How well do first-principles methods describe KBS2 (R-3c)?

Volume
- calculated, r2SCAN meta-GGA: 24.88 Å³/atom
- calculated, DFT (PBEsol): 24.34 Å³/atom
- calculated, PET-OMat-S+D3(BJ) (machine-learned potential): 24.07 Å³/atom
- calculated, HSE06 hybrid DFT: 25.62 Å³/atom
- calculated, r2SCAN+rVV10: 24.01 Å³/atom
- measured: 24.41 Å³/atom (diffraction)

Lattice constant c
- calculated, HSE06 hybrid DFT: 8.642 Å
- measured: 8.424 Å (diffraction)

Lattice constant a
- calculated, HSE06 hybrid DFT: 15.7 Å
- measured: 15.52 Å